First-principles data

According to PW91, ε-Hf3N2 (uniaxially strained by -1% along [0001]) has a density of states within about 0.2 eV of the Fermi energy of 0.308 states/eV per atom. According to PBEsol, PtPdGeSi (Pmc21) (+1.6% uniaxial strain along [001], other dimensions held) has a density of states within about 0.2 eV of the Fermi energy of 0.245 states/eV per atom, a strain energy of 2.949 meV/atom and an axial stress under uniaxial loading (tensile positive) of 3.909 GPa. At the PBE level, HfTi3Si4 (No. 47) (biaxially strained by +1% in the (001) plane, cell otherwise fixed) shows a density of states within about 0.2 eV of the Fermi energy of 0.588 states/eV per atom, a strain energy of 2.271 meV/atom and an average in-plane stress (σ_xx + σ_yy)/2 (tensile > 0) of 2.558 GPa. According to PBEsol+SOC, WMoN2 (No. 164) has a density of states within about 0.2 eV of the Fermi energy of 0.437 states/eV per atom and a mean carrier speed at the Fermi energy of 7.228 10⁵ m/s. According to PBEsol, W2RhCo5 (No. 38) ((100) biaxial strain, ε = +1%) has a density of states within about 0.2 eV of the Fermi energy of 0.699 states/eV per atom, a spin polarisation of the electronic states near the Fermi level of -14.00 %, a largest local spin magnetic moment μ_spin of 0.445 Bohr magnetons and an average in-plane stress (σ_xx + σ_yy)/2 (tensile > 0) of 5.750 GPa. At the PBE+D3(BJ) level, Bi2Sb2P3I3 (Cm) shows a density of states within about 0.2 eV of the Fermi energy of 0.328 states/eV per atom. At the r²SCAN level, IrCu (R-3m) shows a density of states within about 0.2 eV of the Fermi energy of 1.114 states/eV per atom and a mean carrier speed at the Fermi energy of 3.773 10⁵ m/s. According to LDA, NiAg (No. 166) has a density of states within about 0.2 eV of the Fermi energy of 0.974 states/eV per atom, a mean carrier speed at the Fermi energy of 3.142 10⁵ m/s and a largest local spin magnetic moment μ_spin of 0.058 Bohr magnetons. At the LDA level, BaZnVO4 (No. 107) (at 10 GPa) shows a density of states within about 0.2 eV of the Fermi energy of 0.387 states/eV per atom. According to PBEsol, tetragonal Pt2Si ((110) biaxial strain, ε = +3.6%) has a density of states within about 0.2 eV of the Fermi energy of 0.267 states/eV per atom, a mean carrier speed at the Fermi energy of 10.20 10⁵ m/s, a strain energy of 51.97 meV/atom and an average in-plane stress (σ_xx + σ_yy)/2 (tensile > 0) of 14.19 GPa. At the optB88-vdW level, PbCdH4 (No. 123) shows a density of states within about 0.2 eV of the Fermi energy of 0.110 states/eV per atom. At the AM05 level, AgAl (No. 166) (uniaxially strained by +2.4% along [0001]) shows a density of states within about 0.2 eV of the Fermi energy of 0.317 states/eV per atom, a mean carrier speed at the Fermi energy of 9.735 10⁵ m/s, a strain energy of 4.965 meV/atom and an axial stress under uniaxial loading (tensile positive) of 3.909 GPa. According to rev-vdW-DF2, WVSe2Te2 (No. 187) (at the lattice parameters of WMoSe2Te2) has a density of states within about 0.2 eV of the Fermi energy of 0.334 states/eV per atom, a spin polarisation of the electronic states near the Fermi level of -20.24 % and a largest local spin magnetic moment μ_spin of 0.802 Bohr magnetons. According to PBE, IrPdGe (No. 194) has a density of states within about 0.2 eV of the Fermi energy of 0.538 states/eV per atom. At the rSCAN level, blue gold (AuIn2) ((001) biaxial strain, ε = +1%) shows a density of states within about 0.2 eV of the Fermi energy of 0.332 states/eV per atom and a mean carrier speed at the Fermi energy of 11.96 10⁵ m/s. According to LDA, HfMoN2 (No. 164) ((0001) biaxial strain, ε = +1%) (remark: doubtful) has a density of states within about 0.2 eV of the Fermi energy of 0.284 states/eV per atom. According to SCAN, Si4GeSn3 (No. 8) ((001) biaxial strain, ε = -3%) has a density of states within about 0.2 eV of the Fermi energy of 0.139 states/eV per atom. At the r²SCAN level, Ni2InGe (No. 225) shows a density of states within about 0.2 eV of the Fermi energy of 0.357 states/eV per atom and a mean carrier speed at the Fermi energy of 6.850 10⁵ m/s. At the r²SCAN level, TaNbIr2 (No. 123) ((001) biaxial strain, ε = +1.6%) shows a density of states within about 0.2 eV of the Fermi energy of 0.785 states/eV per atom, a strain energy of 11.59 meV/atom and an average in-plane stress (σ_xx + σ_yy)/2 (tensile > 0) of 7.248 GPa. At the PBEsol level, Ta2Rh (No. 140) (at the lattice parameters of Zr2Rh) shows a density of states within about 0.2 eV of the Fermi energy of 0.969 states/eV per atom. According to PBEsol, PtNi3GeSi3 (Pm) (+3% uniaxial strain along [100], other dimensions held) has a density of states within about 0.2 eV of the Fermi energy of 0.294 states/eV per atom and an axial stress under uniaxial loading (tensile positive) of 8.125 GPa. At the PBEsol level, NiAg3 (P4/mmm) (-1.5% uniaxial strain along [110], other dimensions held) (remark: doubtful) shows a density of states within about 0.2 eV of the Fermi energy of 0.547 states/eV per atom. According to optB88-vdW, Fe5Co4Pt (No. 123) has a density of states within about 0.2 eV of the Fermi energy of 0.777 states/eV per atom, a spin polarisation of the electronic states near the Fermi level of -59.08 % and a largest local spin magnetic moment μ_spin of 2.777 Bohr magnetons. According to RPBE, TaNbAl6 (P4/mmm) has a density of states within about 0.2 eV of the Fermi energy of 0.538 states/eV per atom. According to PBE+SOC, PbTiO2Te (No. 107) has a density of states within about 0.2 eV of the Fermi energy of 0.300 states/eV per atom. According to PW91, L10 FePt has a density of states within about 0.2 eV of the Fermi energy of 0.630 states/eV per atom, a mean carrier speed at the Fermi energy of 5.259 10⁵ m/s, a spin polarisation of the electronic states near the Fermi level of -35.14 % and a largest local spin magnetic moment μ_spin of 2.881 Bohr magnetons. When FePt (P4/mmm) is measured, the ordered moment is 2.8 μB (for Fe, by neutron diffraction, on a bulk sample). According to PBEsol, Co3Fe (No. 164) has a density of states within about 0.2 eV of the Fermi energy of 1.119 states/eV per atom, a mean carrier speed at the Fermi energy of 2.628 10⁵ m/s, a spin polarisation of the electronic states near the Fermi level of -57.33 % and a largest local spin magnetic moment μ_spin of 2.305 Bohr magnetons. At the LDA+SOC level, YTlGe (No. 63) shows a density of states within about 0.2 eV of the Fermi energy of 0.519 states/eV per atom. According to PBE+D4, Hg2PBr (R3m) (+3% biaxial strain in the (0001) plane) has a density of states within about 0.2 eV of the Fermi energy of 0.112 states/eV per atom. According to PBEsol, Li2RhAl (F-43m) has a density of states within about 0.2 eV of the Fermi energy of 0.328 states/eV per atom and a mean carrier speed at the Fermi energy of 7.895 10⁵ m/s. At the PBEsol level, InVCSn (No. 156) (at 2 GPa) shows a density of states within about 0.2 eV of the Fermi energy of 0.602 states/eV per atom, a spin polarisation of the electronic states near the Fermi level of 14.54 % and a largest local spin magnetic moment μ_spin of 0.228 Bohr magnetons. According to PBEsol, hexagonal close-packed Mg ((0001) biaxial strain, ε = +1%) has a density of states within about 0.2 eV of the Fermi energy of 0.415 states/eV per atom, a mean carrier speed at the Fermi energy of 10.00 10⁵ m/s, a strain energy of 1.032 meV/atom and an average in-plane stress (σ_xx + σ_yy)/2 (tensile > 0) of 0.747 GPa.